Calculated properties

GGA-PBE gives C49 hafnium disilicide (Cmcm) a heat of formation of -0.56 eV/atom.
GGA-PBE predicts that HfSiTe (hafnium silicon telluride) (P4/nmm) has a unit cell dimension a of 3.659 Å, a c-axis lattice parameter of 10.33 Å, a density of 8.021 g cm⁻³, a mean nearest-neighbor separation of 2.771 Å and a shortest interatomic distance of 2.588 Å. Experimentally, it has a = 3.67, c = 9.73 Å (diffraction) and a density of 8.47 g/cm³ (calculated from lattice parameters).
MACE-MPA-0 (machine-learned potential) gives the (0001) surface of Mo3TlSe3 (P63/m) (6.7 Å film) a γ_surf of 0.71 J m-2.
r2SCAN+D3(BJ) predicts that As substituting for Se (3-fold site) in BiSbSeTe2 (Cm) (1 in 6) has a unit cell dimension a of 7.337 Å, a b-axis length of 4.233 Å, a c-axis lattice parameter of 20.39 Å, an average distance from the impurity site to the 3 nearest atoms of 2.777 Å and a ΔV/V (per-atom volumes) of -1.027 %.
DFT-LDA gives the (001) surface of CrB (Cmcm) (8.7 Å film) (remark: doubtful: it includes the strain energy of another functional's geometry) a γ_surf of 4.58 J m-2.
HSE06@PBE gives the (0001) facet of Y2O3 (yttrium oxide) (R-3c) (film thickness 7.5 Å) an ionization energy of 5.41 eV.
GGA-PBE predicts that the Ti_Ta defect in ordered Ta0.5Nb0.5N (Pmc2_1) (25% Ti substitution) has a unit cell dimension a of 3.218 Å, a b-axis length of 5.666 Å, a c-axis lattice parameter of 5.688 Å, an average distance from the impurity site to the 4 nearest atoms of 2.066 Å and a ΔV/V (per-atom volumes) of -0.444 %.
GGA-PBEsol predicts that the (010) facet of InGa3P2As2 (Cm) (film thickness 4.0 Å) has an ionization energy of 5.35 eV.
r2SCAN+D3(BJ)-ATM gives a 2D sheet of SnPtSe4 (C2/m) (3L) a cleavage energy Ecl of 0.26 J m-2.
revPBE gives the (101) surface of Ta2Co (I4/mcm) (7.7 Å film) a DOS near EF (about ±0.2 eV) of 1.125 states/eV per atom.
GGA-PBE gives the (100) facet of AgCuNiSn (Pmn2_1) (film thickness 4.5 Å) (remark: doubtful) a DOS near EF (about ±0.2 eV) of 0.648 states/eV per atom.
DFT-LDA gives the S_Cl defect in TiAsCl (P3m1) (-1% equibiaxial strain parallel to (0001), S doping level 25%) a calculated energy of the lowest unoccupied state relative to the highest occupied state of 0.000 eV.
PBE+D3 gives the (11-20) facet of Sr2Cl2BrI (R3m) (film thickness 4.8 Å) an ionization energy of 6.35 eV.
GGA-PBE gives CrWN2 (Pmm2) (remark: doubtful) a unit cell dimension a of 2.764 Å, a b-axis length of 2.799 Å, a c-axis lattice parameter of 4.818 Å, a density of 11.75 g cm⁻³, a mean nearest-neighbor separation of 2.111 Å and a mean interatomic distance between tungsten and its 6 nearest neighbouring atoms of 2.140 Å.
SCAN gives the neutral Mg_i defect in antifluorite magnesium stannide (Fm-3m) (supercell size: 24 atoms, chemical potential limit: Sn-rich) (remark: doubtful) a defect formation enthalpy ΔHf of 1.05 eV.
GGA-PBE gives CsZr2As2 (I4/mmm) a DOS near EF (about ±0.2 eV) of 0.556 states/eV per atom.
r²SCAN gives the (11-20) surface of Al3SbAs2 (P3m1) (8.3 Å film) (remark: doubtful: it includes the strain energy of another functional's geometry) a γ_surf of 0.70 J m-2.
HSE gives the neutral Pt_Ge defect in Ti2Pt2GeSi (P-4m2) (48-atom supercell at -0.75% (001) epitaxial strain) a calculated largest spacing between adjacent energy levels near the Fermi level of 0.738 eV, a calculated energy of the lowest unoccupied state relative to the highest occupied state of 0.000 eV, a total spin moment ms of the cell of 2 Bohr magnetons and a maximum local spin moment of 0.189 Bohr magnetons.
GGA-PBEsol gives the (11-20) surface of L11 NiCu (R-3m) (6.2 Å film) a DOS near EF (about ±0.2 eV) of 1.108 states/eV per atom, a degree of spin polarisation around EF of -45.70 % and a maximum local spin moment of 0.465 Bohr magnetons.
DFT-LDA predicts that the (001) facet of rutile-type osmium dioxide (film thickness 9.6 Å) has a DOS near EF (about ±0.2 eV) of 0.391 states/eV per atom.
PBEsol+D3 predicts that a 2D sheet of ordered GaSe0.75S0.25 (Cm) (4L) has an electron band mass of 0.15 mₑ.
PET-MAD-S 1.6 (machine-learned potential) gives the (001) surface of FeB-type HfSi (Pnma) (15.6 Å film) a γ_surf of 2.40 J m-2.
GGA-PBEsol gives the (001) facet of PtGe4 (P4/nbm) (film thickness 9.7 Å) a DOS near EF (about ±0.2 eV) of 0.355 states/eV per atom.
PET-OMat-S (machine-learned potential) predicts that the Ge_Si defect (site 1 of 2) in Ta6Ni16Si7 (Fm-3m) (1 in every 7 substituted) has a ΔE_sub of 1.13 eV.